Simulation summary

[DFT (PBEsol)] Tl2NiSnTe4 (space group I-42m, No. 121), (100) surface plane, film thickness 12.5 Å: total magnetic moment per atom = 0.14 μB/atom
[HSE06@PBE] ordered Ga0.5Al0.5N (space group P3m1, No. 156), (11-20) surface plane, film thickness 7.9 Å: electron affinity χ = 3.30 eV
[r2SCAN+rVV10] InGaNAs (space group P3m1, No. 156): density of states N(E) averaged over approximately EF ± 0.2 eV = 0.083 states/eV per atom
[PW91] Li4SiGeO6 (space group Cm, No. 8): conduction-band effective mass = 0.58 m_0
[MS2] Sc2YAlSi4O14 (space group C2) (remark: doubtful): conduction-band effective mass = 5.62 m_0
[r2SCAN meta-GGA] TiNbCN (space group R3m, No. 160), substitutional Mn on the Ti site, site fraction 1/7: density of states N(E) averaged over approximately EF ± 0.4 eV = 0.354 states/eV per atom, spin polarization ratio near the Fermi energy = 8.17 %, cell spin magnetic moment = 2.82 μB, largest single-site spin moment (m_max) = 2.569 μB
[PET-MAD-S 1.6 (machine-learned potential)] NbS2 (space group I4_1/amd, No. 141), (001) surface plane, film thickness 4.8 Å: surface energy = 0.68 J/m²
[PET-OMAD-S (machine-learned potential)] wurtzite SiGe (space group P63mc), As substituting for Ge, 1 in 18: substitution energy E_sub = 0.30 eV
[r2SCAN+rVV10] TiSiC2 (space group R3m, No. 160), substitutional Sc on the Ti site, at a (0001) biaxial strain of -1% (ordered structure's axes), site fraction 1/16: substitution energy E_sub = 1.86 eV
[HSE06 hybrid DFT] ZnSe, thin film exposing the (11-20) face, thickness of about 8 Å, with substitution of the outermost Se by S: calculated E_gap = 3.22 eV
[DFT (PBEsol)] MgCuAl4O8 (space group F-43m, No. 216) (remark: doubtful): spin polarization ratio near the Fermi energy = -77.10 %
[RPBE] NaCl-type SnSe, (001) surface plane, film thickness 12.0 Å: electron affinity χ = 3.42 eV [expt.: SnSe (orthorhombic (GeS-type, Pnma)): electron affinity 4.03 eV ((100) face, photoemission plus optical absorption)]
[HSE06@PBE] BeZn2S2Te (space group Imm2, No. 44), (010) surface plane, film thickness 7.8 Å: electron affinity χ = 2.94 eV
[MACE-MPA-0 (machine-learned potential)] PdNiSi (space group P-62m, No. 189), (10-10) surface plane, film thickness 15.8 Å: surface energy = 1.66 J/m²
[DFT-LDA] RuTi, thin film exposing the (110) face, thickness of about 9 Å, with substitution of the outermost Ru by Ir: average nearest-neighbour interatomic distance = 2.573 Å, thickness between the outermost atoms = 6.655 Å, minimum distance d_min from a substitution site to any atom in the rest of the slab = 2.524 Å
[HSE03] wurtzite CdO, (11-20) surface plane, film thickness 3.6 Å: calculated E_gap = 2.32 eV [expt.: CdO (Fm-3m): optical gap 2.3 eV (undoped)]
[LAK] In2Ga2AsSb3 (space group Amm2, No. 38): ΔHf = -0.30 eV atom⁻¹
[DFT-LDA] SnAsSe3 (space group R-3): calculated E_gap = 0.16 eV
[DFT (PBEsol)] In4AlP3As2 (space group R3m), (11-20) surface, 8.3 Å film: electron affinity χ = 3.99 eV
[revPBE] CoTi, thin film exposing the (110) face, ≈8-Å-thick layer: work function Φ = 3.98 eV
[DFT (PBE)] VZn3 (space group Pm-3m, No. 221), substitutional Al on the Zn site, site fraction 1/24: density of states N(E) averaged over approximately EF ± 0.4 eV = 0.513 states/eV per atom
[DFT-LDA] YAgPb (space group P-62m, No. 189), (10-10) surface plane, film thickness 6.5 Å: work function Φ = 3.14 eV
[PET-OMAD-S (machine-learned potential)] Ti6Ir7Al16 (space group Fm-3m, No. 225), substitutional Zr on the Ti site, site fraction 1/6: substitution energy E_sub = -0.45 eV
[DFT (PBE)] ordered Hf0.5Ti0.5O2 (space group P-42_1m, No. 113), neutral O self-interstitial, simulation box of 24 atoms: largest atomic shift in the host crystal = 0.943 Å
[LDA+U] VAsO5 (space group P-1, No. 2), atomically thin sheet, 2 monolayers: VBM depth below vacuum = 8.59 eV
[r2SCAN meta-GGA] LiAg3Pd2H4 (space group Amm2, No. 38): ΔHf = -0.06 eV atom⁻¹
[PBE+D3(BJ)] MoSSe (space group P-6m2, No. 187), neutral vacant S site, simulation box of 24 atoms: mean outward NN displacement Δr around the defect = -0.020 Å, largest atomic shift in the host crystal = 0.045 Å
[DFT (PBEsol)] YCuAs2 (space group P4/nmm, No. 129), (100) surface plane, film thickness 7.7 Å: density of states N(E) averaged over approximately EF ± 0.2 eV = 0.359 states/eV per atom
[MACE-MPA-0 (machine-learned potential)] CaZrS3 (space group Pnma, No. 62), substitutional P on the S site (next to 2 Zr), site fraction 1/24: substitution energy E_sub = 1.97 eV
[DFT (PBEsol)] GaBP2 (space group P3m1, No. 156), (11-20) surface plane, film thickness 5.2 Å: average nearest-neighbour interatomic distance = 2.026 Å, vertical distance between the film's topmost and bottommost nuclei = 4.055 Å, shortest interatomic distance d_min = 1.894 Å
[r2SCAN meta-GGA] insoluble anhydrite (CaSO4), substitutional Y on the Ca site, site fraction 1/8 (remark: doubtful): largest single-site spin moment (m_max) = 0.381 μB
[WC] gamma-TiCu (space group P4/nmm, No. 129), (100) surface plane, film thickness 4.6 Å: density of states at the Fermi level = 0.911 states/eV per atom